Q: What does r2SCAN give for a Pd_Zn center in wurtzite ZnS (1 in 18)?
A: The calculated maximum bandgap in the neighbourhood of the Fermi energy is 1.667 eV and the calculated highest occupied to lowest unoccupied eigenvalue gap is 0.309 eV.
In the lab, undoped ZnS (2H, P63mc) shows a band gap of 3.91 eV (2 K, gap at Gamma).

Task: estimate the PBEsol result for a sheet of Mg2Ga2S2Se3.
Answer: calculated maximum bandgap in the neighbourhood of the Fermi energy 0.855 eV and calculated highest occupied to lowest unoccupied eigenvalue gap 0.855 eV

Q: What does HSE06 give for Se substituting for S (next to 2 Mg and 2 Zn) in MgZn3S4 (Pmm2) (1 in 16)?
A: The calculated maximum bandgap in the neighbourhood of the Fermi energy is 3.460 eV and the calculated highest occupied to lowest unoccupied eigenvalue gap is 3.460 eV.
In experiments on Zn0.75Mg0.25S (alloy, P63mc), the band gap is 3.95 eV (film, 300 K, optical transmission).

Task: estimate the PBEsol result for a Co_Al center (4-fold site) in brownmillerite-type Ca₂Al₂O₅ (1 in 8) (remark: doubtful).
Answer: calculated maximum bandgap in the neighbourhood of the Fermi energy 1.681 eV

Task: estimate the HSE06 result for a substitutional Al impurity at the Bi site in skippenite (Bi₂Se₂Te) (1 in 14).
Answer: calculated maximum bandgap in the neighbourhood of the Fermi energy 1.468 eV and calculated highest occupied to lowest unoccupied eigenvalue gap 1.468 eV
Measurements on undoped Bi2Se2Te (alloy, R-3m) find a band gap of 0.25 eV (ARPES at 10-80 K).

Q: What does GAM give for a neutral Oᵢ center in TlGeVCl₆ (P312, no. 149) (27-atom cell)?
A: The calculated maximum bandgap in the neighbourhood of the Fermi energy is 0.940 eV and the calculated highest occupied to lowest unoccupied eigenvalue gap is 0.109 eV.

Task: estimate the mBEEF result for GeS₂ (I4̄2d, no. 122).
Answer: calculated maximum bandgap in the neighbourhood of the Fermi energy 3.135 eV and calculated highest occupied to lowest unoccupied eigenvalue gap 3.135 eV
As measured, GeS2 (amorphous) has an optical gap of 3.07 eV.

Q: What does r2SCAN give for a Ge_Bi center (site 1 of 2) in Ba₂Bi₂O₇ (Imma, no. 74) (1 in 8)?
A: The calculated maximum bandgap in the neighbourhood of the Fermi energy is 0.539 eV and the calculated highest occupied to lowest unoccupied eigenvalue gap is 0.000 eV.

Q: What does DSH give for SiBi₄Te₇ (P3̄m1, no. 164)?
A: The calculated maximum bandgap in the neighbourhood of the Fermi energy is 0.798 eV and the calculated highest occupied to lowest unoccupied eigenvalue gap is 0.798 eV.

Task: estimate the DD-RSH-CAM result for BiFeAl₂O₆ (R3, no. 146) (remark: not the ground state).
Answer: calculated maximum bandgap in the neighbourhood of the Fermi energy 4.111 eV, calculated highest occupied to lowest unoccupied eigenvalue gap 4.111 eV and maximum site-projected spin moment 4.382 μ_B

Q: What does r2SCAN give for an Au_In center in CuAu-type CuInS₂ (1 in 8) (remark: doubtful: the moment doesn't fit the electron count, so bands are partly filled on this k-mesh)?
A: The calculated maximum bandgap in the neighbourhood of the Fermi energy is 0.303 eV and the calculated highest occupied to lowest unoccupied eigenvalue gap is 0.000 eV.
When undoped CuInS2 (chalcopyrite, I-42d) is measured, the band gap is 1.54 eV.

Q: What does r2SCAN give for a Se_N center in pyrite-type GeN₂ (1 in 16)?
A: The calculated maximum bandgap in the neighbourhood of the Fermi energy is 1.574 eV and the calculated highest occupied to lowest unoccupied eigenvalue gap is 0.000 eV.

Task: estimate the HSE06+D3(BJ) result for a Zn_In center (site 3 of 8) in In₈Te₂Se₃S₃ (Pm, no. 6) (1 in 16).
Answer: calculated maximum bandgap in the neighbourhood of the Fermi energy 0.969 eV and calculated highest occupied to lowest unoccupied eigenvalue gap 0.000 eV

Task: estimate the r2SCAN result for a Zn_Cd center (4-fold site) in Cd₂OS (Pnma, no. 62) (1 in 16).
Answer: calculated maximum bandgap in the neighbourhood of the Fermi energy 0.639 eV and calculated highest occupied to lowest unoccupied eigenvalue gap 0.639 eV

Q: What does HSE06 give for a neutral V_O center (next to 2 Pt and 1 Sn) in SnPtO₄ (P2/m, no. 10) (24-atom cell)?
A: The calculated maximum bandgap in the neighbourhood of the Fermi energy is 1.514 eV and the calculated highest occupied to lowest unoccupied eigenvalue gap is 1.514 eV.

Task: estimate the PBEsol result for a neutral Ag_Te center (site 2 of 2) in ScAgTe₂ (P2/m, no. 10) (32-atom cell).
Answer: calculated maximum bandgap in the neighbourhood of the Fermi energy 0.653 eV and calculated highest occupied to lowest unoccupied eigenvalue gap 0.000 eV

Task: estimate the HSE06 result for a neutral V_N center (site 5 of 5) in Al₃B₂N₅ (R3m, no. 160) (40-atom cell).
Answer: calculated maximum bandgap in the neighbourhood of the Fermi energy 2.486 eV, calculated highest occupied to lowest unoccupied eigenvalue gap 0.432 eV, total magnetic moment per cell 1 μ_B and maximum site-projected spin moment 0.062 μ_B

Task: estimate the PBEsol result for a neutral V_W center in Ba₃WO₅Cl₂ (P2₁/m, no. 11) (44-atom cell) (remark: doubtful: the cell isn't fully relaxed).
Answer: calculated maximum bandgap in the neighbourhood of the Fermi energy 2.717 eV and calculated highest occupied to lowest unoccupied eigenvalue gap 0.534 eV

Task: estimate the PBEsol result for Se substituting for Te in CuZn2GaTe4 (I-42m) (1 in 20).
Answer: calculated maximum bandgap in the neighbourhood of the Fermi energy 0.674 eV and calculated highest occupied to lowest unoccupied eigenvalue gap 0.674 eV

Q: What does DSH give for TiSn₃S₈ (P3̄m1, no. 164)?
A: The calculated maximum bandgap in the neighbourhood of the Fermi energy is 1.662 eV and the calculated highest occupied to lowest unoccupied eigenvalue gap is 1.662 eV.

Task: estimate the HSE06 result for Cu substituting for Cd in Cs3CdH5 (I4/mcm) (1 in 4).
Answer: calculated maximum bandgap in the neighbourhood of the Fermi energy 2.273 eV, calculated highest occupied to lowest unoccupied eigenvalue gap 1.202 eV, total magnetic moment per cell 1 μ_B and maximum site-projected spin moment 0.508 μ_B

Q: What does vdW-DF3-opt1 give for CdSiP₂ chalcopyrite?
A: The calculated maximum bandgap in the neighbourhood of the Fermi energy is 1.313 eV and the calculated highest occupied to lowest unoccupied eigenvalue gap is 1.313 eV.
When it is measured, the band gap is 2.2 eV.

Q: What does HSE06 give for Rb₂CoNi₂S₄ (Fmmm, no. 69)?
A: The calculated maximum bandgap in the neighbourhood of the Fermi energy is 2.200 eV, the calculated highest occupied to lowest unoccupied eigenvalue gap is 2.200 eV and the maximum site-projected spin moment is 1.083 μ_B.

Task: estimate the HSE06 result for an I_Te center (4-fold site) in CsGdZnTe₃ (Cmcm, no. 63) (1 in 18).
Answer: calculated maximum bandgap in the neighbourhood of the Fermi energy 1.748 eV, total magnetic moment per cell 43 μ_B and maximum site-projected spin moment 6.922 μ_B
Experimentally, undoped CsGdZnTe3 (Cmcm) has a band gap of 2.13 eV (single crystal, single-crystal optical absorption).